DFT results

crystal & symmetry & case & functional & remark & result & measured \\
\hline
Pt2FePd & Imm2 & - & hybrid DFT (HSE06) & - & net magnetization 1.12 Bohr magnetons per atom & - \\
Mo$_{3}$S$_{4}$Te$_{2}$ & P$\bar{3}$m1 & - & mBEEF & - & D(E) averaged from about 0.2 eV below to about 0.2 eV above E$_{F}$ 0.281 states/eV per atom & - \\
Mg$_{3}$BeTeS$_{3}$ & Amm2 & - & DFT-PBEsol & - & min. optical phonon freq. at Γ (imag. as negative) 68.59 cm^-1; ⟨ε$_{∞}$⟩ 4.939; strong-absorption onset (α = 10 μm⁻¹) 3.692 eV; reflectance (589 nm) 18.37 %; refractive index at a wavelength of 589 nm 2.500; optical constant k at λ = 589 nm 0.002 & - \\
Ga$_{12}$W & Im$\bar{3}$ & - & PET-OMat-S (machine-learned potential) & - & enthalpy of formation 0.03 eV atom⁻¹ & - \\
AuCu8 & I4/mmm & - & SevenNet-l3i5 (machine-learned potential) & - & VRH shear modulus G 35.64 GPa; Hill Young's modulus E$_{H}$ 99.16 GPa; elastic stiffness c11 209.9 GPa; elastic stiffness c12 106.0 GPa; elastic stiffness c13 140.5 GPa; elastic stiffness c33 173.6 GPa & - \\
Co$_{3}$Rh$_{3}$Mo$_{2}$ & Amm2 & - & DFT-PBEsol & - & enthalpy of formation -0.14 eV atom⁻¹ & - \\
PtAgMo & Cmmm & - & DFT-PBEsol & - & volume per atom 15.5 Å³/atom & - \\
SrBaKO$_{6}$At & F$\bar{4}$3m & - & DFT (r2SCAN) & - & volume per atom 16.7 Å³/atom & - \\
Pd$_{2}$Ti$_{2}$GeSi & Pmc2$_{1}$ & - & hybrid DFT (HSE06) & - & enthalpy of formation -0.90 eV atom⁻¹ & - \\
CoLaGe & P4/nmm & (001) plane strained biaxially by -2.25% & mBEEF & - & D(E) averaged from about 0.2 eV below to about 0.2 eV above E$_{F}$ 0.478 states/eV per atom; spin polarization near the Fermi level 36.85 %; largest on-site spin moment 0.515 μB & - \\
BiSe$_{2}$ & C2/m & - & r²SCAN+D3(BJ) & - & volume per atom 27.8 Å³/atom & - \\
AlNi$_{12}$P$_{3}$ & P4/mmm & - & AM05 & - & D(E) averaged from about 0.4 eV below to about 0.4 eV above E$_{F}$ 0.746 states/eV per atom & - \\
Ni$_{7}$V & Fm$\bar{3}$m & - & DFT (r2SCAN) & doubtful & net magnetization 0.30 Bohr magnetons per atom & - \\
Ta3NbMo2 & I4/mmm & I4/mmm order with 67% unlike pairs & DFT (r2SCAN) & - & D(E) averaged from about 0.4 eV below to about 0.4 eV above E$_{F}$ 0.971 states/eV per atom; relative energy E$_{rel}$ (reference: P4/mmm ordering) 11.82 meV atom⁻¹ & - \\
LiNbO3-type TiZnO$_{3}$ & - & under uniaxial strain of +1.2% in the [0001] direction & hybrid DFT (HSE06) & - & strain averaged over the two transverse directions -0.272 % & - \\
WCo3Si5 & I-4m2 & +1.6% biaxial strain in the (001) plane, other dimensions held & DFT (r2SCAN) & - & average nearest-neighbor distance ⟨d$_{NN}$⟩ 2.349 angstrom; shortest W–neighbor distance in the first coordination shell 2.363 angstrom; longest W bond length in the first coordination shell 2.363 angstrom & - \\
H$_{2}$CdF$_{4}$ & C2/m & - & TASK & - & effective mass of electrons 0.60 m0 & - \\
Li2TcF6 & P-3m1 & - & vdW-DF3-opt2 & doubtful: the average over energy may be far from the value at the Fermi level itself, and can even change the other way & D(E) averaged from about 0.2 eV below to about 0.2 eV above E$_{F}$ 1.736 states/eV per atom & - \\
MnYCu$_{2}$Se$_{4}$ & I$\bar{4}$2m & - & MACE-MPA-0 (machine-learned potential) & - & enthalpy of formation -0.68 eV atom⁻¹ & - \\
V$_{3}$SbRh$_{12}$ & Im$\bar{3}$m & - & DFT-PBEsol & - & enthalpy of formation -0.36 eV atom⁻¹ & - \\
H6SeSBr2 & R3m & +0.5% biaxial strain in the (0001) plane & r²SCAN+D3(BJ) & doubtful: it relaxed to a cell whose proportions differ from the given one's by over 8% & calculated band gap 4.71 eV & - \\
InZnEu & Imm2 & - & DFT-PBEsol & - & volume per atom 23.8 Å³/atom & - \\
In$_{2}$NiCu$_{2}$Ag$_{3}$ & R3m & pressure: 5 GPa & DFT (r2SCAN) & - & volume per atom 15.4 Å³/atom & - \\
UH2O4 & Cmce & +1% biaxial strain in the (100) plane & DFT-PBEsol & - & static dielectric constant κ 10.6 & - \\
Co$_{4}$Zr$_{3}$Ge$_{4}$ & Immm & - & DFT-PBEsol & - & enthalpy of formation -0.70 eV atom⁻¹ & - \\
AgBaPTe$_{4}$ & I$\bar{4}$ & - & hybrid DFT (HSE06) & - & calculated band gap 1.19 eV & - \\
W$_{2}$Ta$_{3}$CN$_{4}$ & P3m1 & - & DFT-PBEsol & - & elastic stiffness c33 821.4 GPa; elastic stiffness c44 218.2 GPa; Hill-averaged Poisson ratio 0.238; longitudinal acoustic velocity (polycrystalline average) 6.683 km/s; polycrystalline shear wave velocity 3.916 km/s; Debye temperature Θ$_{D}$ from the average sound velocity 591.0 K & - \\
Bi$_{2}$Se$_{2}$Te & R3m & (0001) plane strained biaxially by +1% & DFT (LDA) & - & calculated direct gap E$_{g}$,dir 0.333 eV & unstrained Bi2Se2Te (alloy, R-3m): band gap = 0.25 eV (ARPES at 10-80 K) \\
In$_{5}$IrHf & P4/mmm & - & WC & - & D(E) averaged from about 0.2 eV below to about 0.2 eV above E$_{F}$ 0.452 states/eV per atom & - \\
Ni$_{3}$CoBaO$_{8}$ & R$\bar{3}$m & same cell size and shape as CaCoNi$_{3}$O$_{8}$ & CHGNet 0.3.0 (machine-learned potential) & - & bulk modulus K 164 GPa & - \\
BiP & R3m & pressure: 0.5 GPa & MACE-MPA-0 (machine-learned potential) & - & enthalpy with the C2/m phase taken as zero 38.27 meV atom⁻¹ & - \\
MgBi2O6 & P42/mnm & +1% biaxial strain in the (001) plane & hybrid DFT (HSE06) & - & calculated band gap 1.01 eV & unstrained MgBi2O6 (P42/mnm): optical gap = 1.61 eV (diffuse reflectance) \\